Crystal & Space group & Case & Functional & Remark & Result & experiment \\
\hline
palladium diselenide (PdSe₂) & Pbca & neutral Se on the Pd site, 24-site supercell, μ_Se at the Se-rich limit & rVV10 & - & formation energy 1.11 eV & - \\
Sn2PbGeSi8 & Cm & - & GGA-PBEsol & - & energy of mixing from Sn3GeSi8 and Pb3GeSi8 in the Cm structure 0.591 meV/atom & - \\
NaLiNb2Br12 & Pc & sheet, 1 layer & r²SCAN+rVV10 & - & cleavage energy 0.27 J/m² & - \\
SnSSe & - & 2D sheet & r²SCAN & - & calculated band gap 1.25 eV & - \\
InGaAlP₃ & C222₁ & substitutional Sn impurity at the Ga site, 1 of 4 replaced & GGA-PBEsol & - & lattice constant a 5.662 Å; lattice constant b 16.81 Å; lattice constant c 5.647 Å; mean distance from the doped site to its 4 nearest neighbours 2.563 Å; change in volume per atom 2.372 % & - \\
MoReS₃Se & Pm & 2D sheet, number of layers: 2 & r²SCAN+rVV10 & doubtful & work function 4.32 eV & - \\
TaSnSe₄ & P3̄m1 & neutral Sn vacancy, 24-atom simulation cell & LDA & - & density of states within about 0.4 eV of the Fermi level 0.634 states/eV per atom & - \\
alpha-MgCl2 & R-3m & - & PBE+D3(BJ) & - & volume 22.0 Å³ per atom & volume 21.88 Å³/atom (diffraction) \\
MoAsP & Cm & - & WC & - & calculated band gap 0.00 eV & - \\
(001)-oriented B33 ZrNi surface & - & 8.1 Å thick film & r²SCAN & - & work function 3.92 eV & - \\
tetragonal BaO2 & I4/mmm & F substituting for O, 10% F & GGA-PBEsol & doubtful & lattice constant c 7.037 Å & - \\
ZrTa2C3 & P-3m1 & (10-10) surface, 11.0 Å film & r²SCAN+SOC & - & calculated band gap 0.00 eV & - \\
Co₃Ni₄Cu₃ & P3m1 & substitutional Fe impurity at the Co site (next to 6 Co and 6 Ni), x_Fe = 16.7% & GGA-PBEsol & - & lattice constant a 2.469 Å; lattice constant c 20.25 Å; mean distance from the doped site to its 12 nearest neighbours 2.461 Å; change in volume per atom 0.273 % & - \\
Al2InGaTe4 & I222 & - & LDA & doubtful: it includes the strain energy of another functional's geometry & formation energy -0.21 eV per atom & - \\
InTaS₂Se₂ & Pm & - & r²SCAN & - & calculated smallest direct gap 0.445 eV & - \\
LiAgS & F4̄3m & - & LDA & - & volume 16.5 Å³ per atom & - \\
ScInGa₂O₆ & R3 & - & GGA-PBEsol & - & lattice constant a 5.192 Å; lattice constant c 14.04 Å & - \\
Sn₂SiGe₃ & P3m1 & substitutional In impurity at the Sn site (next to 4 Sn), 1 of 12 replaced & MACE-MPA-0 (machine-learned potential) & - & substitution energy 0.06 eV & - \\
TaAsCl & R3m & - & LDA & - & density of states within about 0.2 eV of the Fermi level 0.534 states/eV per atom; mean Fermi velocity 3.638 10⁵ m/s & - \\
HfSnS₂Se₂ & P2/m & - & PET-OMAD-S+D3(BJ) (machine-learned potential) & - & formation energy -0.93 eV per atom & - \\
La₂Ti₂SiO₉ & C2/m & substitutional Sc impurity at the La site (7-fold site), 1 of 4 replaced & r²SCAN & doubtful: the result may have an error that comes from the set-up or the analysis & mean distance from the doped site to its 7 nearest neighbours 2.374 Å & - \\
(0001)-oriented Pt₂Si₃ surface & P6₃/mmc & 18.1 Å thick film & r²SCAN & - & surface energy 1.28 J/m² & - \\
(112̄0)-oriented WC-type niobium mononitride surface & - & 7.4 Å thick film & GGA-PBEsol & - & mean distance to the nearest neighbour 2.130 Å; distance between the film's outermost nuclei 5.681 Å; shortest distance between two atoms 2.042 Å & - \\
MoSSe & Pnma & neutral Se on the S site, 24-atom supercell, referenced to the pure elements & LDA & doubtful: it includes the strain energy of another functional's geometry & formation energy 0.50 eV & - \\